First-principles data

| Formula | Symmetry | System | expt. | Method | Remark | Result |
|---|---|---|---|---|---|---|
| rhombohedral Sr2HfPbO6 | R3 | - | - | DFT-r2SCAN | doubtful; without LO-TO splitting | highest-frequency Γ mode without LO–TO splitting 744 1/cm |
| tetragonal EuNiSi3 | I4mm | - | - | DFT-PBEsol | - | formation enthalpy -0.70 eV/atom |
| orthorhombic PbO | - | - | volume 19.30 Å³/atom (diffraction) | PET-OMAD-S+D3(BJ) (machine-learned potential) | - | cell volume per atom 17.7 Å3/atom |
| triclinic C6H5NO2 | P-1 | - | - | M06-SX | - | calculated band gap 4.91 eV |
| rhombohedral CaLa2ZrO6 | R-3 | - | - | MACE-MPA-0 (machine-learned potential) | without LO-TO splitting | highest-frequency Γ mode without LO–TO splitting 630 1/cm |
| tetragonal Ba2PbGeO6 | P4/mmm | - | - | DFT-PBEsol | - | cell volume per atom 14.0 Å3/atom |
| orthorhombic NbV3Mo2Si2 | Pmm2 | uniaxial [010] strain of +1.5% | - | r²SCAN+SOC | - | near-Fermi-level density of states (DOS, window half-width ≈ 0.2 eV) 0.607 states/eV per atom |
| B2 VRu | Pm-3m | uniaxially strained by +2.4% along [111], zero transverse strain | - | DFT-r2SCAN | - | nearest-neighbor distance averaged over all atoms 2.593 Å; shortest Ru–neighbor distance in the first coordination shell 2.593 Å; maximum distance from Ru to its first-shell neighbors 2.648 Å |
| orthorhombic CH3PbNO | Pnma | - | - | r²SCANh+SOC | - | calculated band gap 4.57 eV |
| monoclinic Hg6S2Se3Te | Pm | keeping the Cd6S2Se3Te lattice | - | DFT-PBEsol | - | calculated band gap 0.00 eV |
| orthorhombic LiSnNO | Pmmn | - | - | DFT-PBEsol | - | cell volume per atom 10.7 Å3/atom |
| α-BeO | - | - | band gap 10.6 eV (wurtzite) | HSE12s | - | calculated band gap 10.05 eV |
| TiMo2Se2Te4 | P3m1 | - | - | DFT (LDA) | - | calculated band gap 0.00 eV |
| tetragonal Nb5Ir4Pd | P4/mmm | uniaxial [001] strain of -1% | - | DFT-PBEsol | - | cell volume per atom 15.5 Å3/atom |
| trigonal PbHgZn2Te4 | P3m1 | - | - | PET-MAD-S 1.6 (machine-learned potential) | without LO-TO splitting | highest-frequency Γ mode without LO–TO splitting 170 1/cm |
| hexagonal Hf3IrPdIn3 | P-6 | +2% (11-20) biaxial strain, out-of-plane dimension fixed | - | DFT-r2SCAN | doubtful | strain-induced change in total energy 13.33 meV/atom |
| paramontroseite VO2 | Pnma | -0.8% biaxial strain in the (010) plane | unstrained VO2 (Pnma): volume 11.21 Å³/atom (diffraction) | DFT-r2SCAN | - | cell volume per atom 10.4 Å3/atom |
| rhombohedral Pb2MnGa2O6 | R-3m | at 5 GPa | - | DFT (LDA) | - | near-Fermi-level density of states (DOS, window half-width ≈ 0.4 eV) 0.288 states/eV per atom; near-EF spin polarization 53.45 %; largest local magnetic moment (spin contribution) 3.842 Bohr magnetons |
| rhombohedral Ti3MoCu3 | R3m | at 1.5 GPa | - | DFT-r2SCAN | - | ΔV/V -1.067 % |
| Cr3Co | Pm-3n | +1.6% uniaxial strain along [001] | - | PET-OMat-S (machine-learned potential) | - | cell volume per atom 11.3 Å3/atom |
| monoclinic C8H8Br4 | P21/c | (001) biaxial strain, ε = +0.75% | - | rVV10 | - | hole effective mass (harmonic mean over directions) 1.475 m₀; strain-induced change in total energy 0.122 meV/atom; ⟨σ∥⟩ (tension positive) 0.202 GPa |
| Ti4AlN4 | I4/m | - | - | DFT-r2SCAN | - | calculated density 4.930 g/cm³; nearest-neighbor distance averaged over all atoms 2.027 Å; cell length a 6.632 Å; unit cell dimension c 4.204 Å; mean bond length between the Al site and its 4 nearest neighbours 2.023 Å |
| trigonal MgZnMo2N4 | P-3m1 | uniaxial [0001] strain of -1.2% | - | DFT-r2SCAN | - | average transverse strain 0.161 % |
| monoclinic ZnMg4Se2Te3 | C2/m | - | - | DFT-PBEsol | - | formation enthalpy -0.81 eV/atom |
| monoclinic TiSn3S6Se2 | C2 | (100) biaxial strain, ε = -1.6% | - | DFT-r2SCAN | - | maximum distance from S to its first-shell neighbors 2.639 Å; strain along the (100) plane normal 1.489 % |
| triclinic Mo2O2ICl7 | P1 | (100) biaxial strain, ε = +0.75% | - | rev-vdW-DF2 | - | calculated smallest valence-to-conduction band gap at the same k-point 0.609 eV |
| NaCa2BiO5 | Immm | - | - | MACE-MPA-0 (machine-learned potential) | - | lowest q = 0 optical phonon frequency ν_opt (minus sign if imaginary) -97.69 1/cm |
| CsCl-type CoFe | - | (110) biaxial strain, ε = +4.5% | unstrained CoFe (Pm-3m): saturation moment per atom 2.5 μB (0 K) | HSEsol | - | magnetization M 2.50 μB per atom |
| monoclinic C12H12O4 | C2/m | - | - | HSE06+D3(BJ) | - | lowest q = 0 optical phonon frequency ν_opt (minus sign if imaginary) 24.47 1/cm |
| trigonal Mn2GeI6 | P-31m | - | - | r²SCAN+rVV10 | - | hole effective mass (harmonic mean over directions) 1.389 m₀; GH 10.45 GPa; Young's modulus (Voigt–Reuss–Hill average) 26.39 GPa; c11 49.02 GPa; c12 14.27 GPa; c13 7.58 GPa |
| tetragonal Ru4CoAu4 | I4/mmm | (100) biaxial strain, ε = -2.4% | - | HISS | - | near-Fermi-level density of states (DOS, window half-width ≈ 0.2 eV) 0.435 states/eV per atom; near-EF spin polarization -33.20 %; largest local magnetic moment (spin contribution) 2.537 Bohr magnetons |
| HoCo3B2 | P6/mmm | - | HoCo3B2 (phase not stated): ordered moment 5.08 μB (for Ho, 4.5 K, neutron diffraction) | PBEsol+SOC | - | largest local magnetic moment (spin contribution) 3.589 Bohr magnetons; largest absolute orbital contribution to an atom's magnetic moment 3.928 Bohr magnetons |